Crystal, Symmetry, Case, Functional, Remark, Result, observed
orthorhombic ZnInYS3, Cmcm, -, r²SCAN+rVV10, -, calculated max. energy gap near EF 2.091 eV; calculated highest occupied to lowest unoccupied eigenvalue gap 2.091 eV, -
trigonal ordered InSe0.5S0.5, P-3m1, "neutral antisite indium on the sulfur sublattice (In_S), supercell of 32 atoms", r²SCAN+D3(BJ), -, calculated max. energy gap near EF 0.542 eV; calculated highest occupied to lowest unoccupied eigenvalue gap 0.000 eV, -
YSc2N3, Pmmn, -, HSE, -, calculated max. energy gap near EF 0.963 eV; calculated highest occupied to lowest unoccupied eigenvalue gap 0.963 eV, -
trigonal PtSn2Zr2S10, P3m1, "neutral sulfur vacancy (V_S) (site 7 of 10), supercell of 45 atoms", DFT-LDA, -, calculated max. energy gap near EF 0.519 eV; calculated highest occupied to lowest unoccupied eigenvalue gap 0.519 eV, -
orthorhombic AgScSrSSe2, Cmcm, -, HSE, -, calculated max. energy gap near EF 1.789 eV; calculated highest occupied to lowest unoccupied eigenvalue gap 1.789 eV, -
trigonal ordered ZrSnS2.5Se1.5, P3m1, "phosphorus dopant on a sulfur site (P_S) (site 4 of 5), substitution level 1/20", HSE06+D3(BJ), -, calculated max. energy gap near EF 0.489 eV; calculated highest occupied to lowest unoccupied eigenvalue gap 0.377 eV; net spin magnetization integrated over the cell 1 μB; largest on-site spin moment 0.426 μB, -
ZnN6, P1, "neutral Ag interstitial, 28-atom cell", GGA-PBEsol, doubtful: it relaxed to a cell whose proportions differ from the given one's by over 8%, calculated max. energy gap near EF 1.645 eV; calculated highest occupied to lowest unoccupied eigenvalue gap 0.216 eV, -
h-InYO3, -, "lutetium dopant on an yttrium site (Lu_Y) (site 2 of 2), substitution level 1/6", r²SCAN, -, calculated max. energy gap near EF 2.534 eV; calculated highest occupied to lowest unoccupied eigenvalue gap 2.534 eV, "undoped InYO3 (P63cm): band gap = 3.8 eV (powder, diffuse reflectance edge)"
InAl3B2As6, "P1, No. 1", "Zn dopant on a B site (site 1 of 2), 1 out of 8", HSE, -, calculated max. energy gap near EF 0.856 eV; calculated highest occupied to lowest unoccupied eigenvalue gap 0.000 eV, -
Fr2PtCl6, Fm-3m, -, HSE03, -, calculated max. energy gap near EF 3.212 eV; calculated highest occupied to lowest unoccupied eigenvalue gap 3.212 eV, -
orthorhombic GaSc6YN8, Pmm2, "neutral scandium vacancy (V_Sc) (site 5 of 6), supercell of 32 atoms", HISS, "doubtful: the moment doesn't fit the electron count, so bands are partly filled on this k-mesh", calculated max. energy gap near EF 0.319 eV; calculated highest occupied to lowest unoccupied eigenvalue gap 0.000 eV; net spin magnetization integrated over the cell 2.25 μB; largest on-site spin moment 0.695 μB, -
hexagonal CuCNS, P6_3mc, -, PBEsol+U, -, calculated max. energy gap near EF 2.408 eV; calculated highest occupied to lowest unoccupied eigenvalue gap 2.408 eV, band gap = 3.6 eV
trigonal Pt3Ti2ZrSi3, P3m1, -, HSE, -, calculated max. energy gap near EF 1.785 eV; calculated highest occupied to lowest unoccupied eigenvalue gap 1.785 eV, -
tetragonal Al2S3, I4_1md, "tellurium dopant on a sulfur site (Te_S) (3-fold site), substitution level 1/24", B3PW91, -, calculated max. energy gap near EF 4.130 eV; calculated highest occupied to lowest unoccupied eigenvalue gap 4.130 eV, undoped Al2S3 (P61): band gap = 4.1 eV
minium (Pb3O4), -, "bismuth dopant on a lead site (Bi_Pb) (6-fold site), substitution level 1/12", GGA-PBEsol, doubtful, calculated max. energy gap near EF 0.404 eV, "undoped Pb3O4 (red lead, P42/mbc): band gap = 2.14 eV"
monoclinic Ga7As6Sb, Cm, "germanium dopant on an arsenic site (Ge_As) (site 1 of 3), substitution level 1/12", HSE, -, calculated max. energy gap near EF 0.726 eV; calculated highest occupied to lowest unoccupied eigenvalue gap 0.000 eV, -